DFT (r2SCAN) predicts that tricopper germanide in I4/mmm, no. 139 has a volume of 12.3 Å³ per atom.
r2SCAN+rVV10 predicts that Na₂Ca₂N in R3̄m, no. 166 has a volume of 28.5 Å³ per atom.
DFT (r2SCAN) predicts that CuAg₂Zn₃ in P6̄2m, no. 189 has a volume of 14.6 Å³ per atom.
DFT (r2SCAN) gives Na₆Lu₈O₁₂(O₂)₃ in P2₁/c, no. 14 a volume of 13.0 Å³ per atom.
Experiment gives SiO2 (P3121) a volume of 12.58 Å³/atom (diffraction). DFT (r2SCAN) predicts that silicon(IV) oxide in P2₁, no. 4 has a volume of 13.0 Å³ per atom.
hybrid DFT (HSE06) gives KCaH₃ in Pnma, no. 62 a volume of 17.6 Å³ per atom.
As measured, SrC2 (I4/mmm) has a volume of 19.09 Å³/atom (diffraction). HSE06+D3 gives strontium acetylide in Cmce, no. 64 a volume of 18.4 Å³ per atom.
In the lab, SrRh2B2 (Fddd) shows a volume of 15.02 Å³/atom (diffraction). DFT (PBEsol) gives SrRh2B2 in I4/mmm a volume of 15.6 Å³ per atom.
DFT (r2SCAN) gives CuNbW₂Te₆ in Cmc2₁, no. 36 a volume of 25.0 Å³ per atom.
DFT (r2SCAN) predicts that Li₂PtGe₂ in I4₁/amd, no. 141 has a volume of 15.9 Å³ per atom.
r2SCAN+U predicts that NaFe₂V₃O₈ in P4₃2₁2, no. 96 has a volume of 10.8 Å³ per atom.
r2SCAN+U gives NaAgCo₂O₄ in P3̄m1, no. 164 a volume of 10.1 Å³ per atom.
Experiment gives CaBr2 (Pnnm) a volume of 32.74 Å³/atom (diffraction). r2SCAN+rVV10 predicts that CaCl2-type calcium dibromide has a volume of 32.1 Å³ per atom.
Experimentally, WO3 (P21/c) has a volume of 13.24 Å³/atom (diffraction). r2SCAN+U gives tungstia in P6₃, no. 173 a volume of 14.9 Å³ per atom.
HSEsol gives MgCdTe₂ in P4̄m2, no. 115 a volume of 33.6 Å³ per atom.
r2SCAN+rVV10 predicts that Cs₂PbGe in I4₁cd, no. 110 has a volume of 42.4 Å³ per atom.
When MoTe2 (P63/mmc) is measured, the volume is 24.96 Å³/atom (diffraction). vdW-DF3-opt2 gives 1T-molybdenum(IV) telluride a volume of 25.3 Å³ per atom.
DFT (r2SCAN) predicts that CuAsTe in Pnma, no. 62 has a volume of 24.7 Å³ per atom.
DFT (r2SCAN) gives Pd2AuZn in P4/mmm a volume of 15.2 Å³ per atom.
DFT (r2SCAN) gives ScPd₅As in P4/mmm, no. 123 a volume of 16.0 Å³ per atom.
r2SCAN+rVV10 gives BaCeAs₂ in R3̄m, no. 166 a volume of 30.7 Å³ per atom.
In experiments on Hg2SO4 (P2/c), the volume is 16.59 Å³/atom (295 K, diffraction). r2SCAN+rVV10 predicts that dimercury sulfate in P2/c, no. 13 has a volume of 16.4 Å³ per atom.
DFT (r2SCAN) predicts that YNb₅C₆ in C2/m, no. 12 has a volume of 11.8 Å³ per atom.
DFT (r2SCAN) predicts that Hf₃ZrO₈ in Pnnn, no. 48 has a volume of 11.1 Å³ per atom.